Experimentally, BiVO4 (I41/amd) has a volume of 14.63 Å³/atom (diffraction). When zircon-type BVO is calculated with r²SCAN, the mean atomic volume is 14.4 Å³ per atom.

When PtPd2Ni6 [C2/m] is calculated with PBEsol, the mean atomic volume is 12.0 Å³ per atom.

When B₄CrMo [P6/mmm, no. 191] is calculated with PBEsol, the mean atomic volume is 8.0 Å³ per atom.

In the lab, FeGa2S4 (P-3m1) shows a volume of 19.91 Å³/atom (diffraction). When iron thiogallate (FeGa₂S₄) [P-3m1, no. 164] (↑↓↑↓ spin stacking of (10-10) planes) is calculated with r2SCAN+rVV10, the mean atomic volume is 19.9 Å³ per atom.

We ran PBEsol on La₄N₄NiPd [Cmmm, no. 65] (ε_biax = +1.2% in the (001) plane) and found that its mean atomic volume is 17.2 Å³ per atom.

We ran HSE06 on AsCd₆Cs₃P₅Rb₃ [P31m, no. 157] ([1-100] axis strained uniaxially by -2.25%) and found that its mean atomic volume is 31.8 Å³ per atom.

We ran MACE-MPA-0 (machine-learned potential) on V2CrSi6 [C222] and found that its mean atomic volume is 12.4 Å³ per atom.

When Ba₂O₄Ta [I4/mmm, no. 139] ([001] axis strained uniaxially by -0.8%) is calculated with HSE06, the mean atomic volume is 15.8 Å³ per atom.

Experimentally, Ni3Sn4 (C2/m) has a volume of 17.86 Å³/atom (diffraction). We ran PET-OMAD-S (machine-learned potential) on Ni₃Sn₄ [C2/m, no. 12] and found that its mean atomic volume is 17.4 Å³ per atom.

We ran r²SCAN on Ag₃Cu₄Sn₃ [P3m1, no. 156] and found that its mean atomic volume is 18.7 Å³ per atom.

We ran optB88-vdW on InSc3STe5 [Cm] and found that its mean atomic volume is 30.8 Å³ per atom.

When Mo4MnGaSe8 [F-43m] (-2% biaxial strain in the (111) plane) is calculated with PBEsol, the mean atomic volume is 19.9 Å³ per atom.

We ran PBEsol on As₂CrNi₃ [Ibam, no. 72] and found that its mean atomic volume is 12.4 Å³ per atom.

Measurements on unstrained CrSi2 (P6422) find a volume of 12.02 Å³/atom (diffraction). We ran SCAN+rVV10 on C40 CrSi2 [P6222] (+1% uniaxial strain along [11-20]) and found that its mean atomic volume is 11.6 Å³ per atom.

We ran r²SCAN on AuNi₉Si₂ [P4/mmm, no. 123] and found that its mean atomic volume is 11.1 Å³ per atom.

When AgAu₃Cu₃In [P-6m2, no. 187] (pressure: 9 GPa) is calculated with optPBE-vdW, the mean atomic volume is 15.6 Å³ per atom.

We ran LDA on Ca2NbO4 [I4/mmm] and found that its mean atomic volume is 13.0 Å³ per atom.

When ordered Si₁.₅Ge₀.₅C [C222, no. 21] (pressure: 6 GPa) is calculated with PET-OMAD-S (machine-learned potential), the mean atomic volume is 12.8 Å³ per atom.

When MnO₆Pt₃ [Cmmm, no. 65] is calculated with MACE-MPA-0 (machine-learned potential) (remark: not the ground state), the mean atomic volume is 11.8 Å³ per atom.

When In₃Rh₂ [P-3m1, no. 164] is calculated with r²SCAN, the mean atomic volume is 19.2 Å³ per atom.

We ran SevenNet-0 (machine-learned potential) on Ag₇Mn [I4/mmm, no. 139] (remark: doubtful) and found that its mean atomic volume is 17.7 Å³ per atom.

When Ca4Zn2Al [R-3m] is calculated with PBEsol, the mean atomic volume is 27.0 Å³ per atom.

We ran PBEsol on CuNiPdSi₃Y₃ [P-6, no. 174] (ε_biax = -2.4% in the (0001) plane) and found that its mean atomic volume is 16.8 Å³ per atom.

When C₂N₂Te₃ [Pnma, no. 62] is calculated with rVV10, the mean atomic volume is 25.5 Å³ per atom.

When Co₂W [C2/m, no. 12] (pressure: 6 GPa) is calculated with HSE06, the mean atomic volume is 11.5 Å³ per atom.

When Li3Tl (Fm-3m) is measured, the volume is 18.55 Å³/atom (diffraction). When Li₃Tl [Fm-3m, no. 225] is calculated with PBEsol, the mean atomic volume is 17.8 Å³ per atom.

When Cs₂F₆Sb [Fm-3m, no. 225] is calculated with PBEsol, the mean atomic volume is 21.6 Å³ per atom.

When AlFeSe₄Sr [P4/nbm, no. 125] (pressure: 3 GPa) is calculated with PET-OMat-S (machine-learned potential), the mean atomic volume is 25.1 Å³ per atom.

We ran r²SCAN on SrCaCu4O6 [P21/m] and found that its mean atomic volume is 13.1 Å³ per atom.

Experimentally, unstrained TiO2 (Pnma) has a volume of 11.43 Å³/atom (diffraction). When ramsdellite-type titania ([001] axis strained uniaxially by -2.4%) is calculated with GFN1-xTB (tight binding), the mean atomic volume is 9.7 Å³ per atom.

We ran PBEsol on CsSnI2Br [Pmmm] (started as Pmmm) and found that its mean atomic volume is 42.1 Å³ per atom.

When Co₅Ta₃ [Cmmm, no. 65] (pressure: 16 GPa) is calculated with r²SCAN, the mean atomic volume is 12.2 Å³ per atom.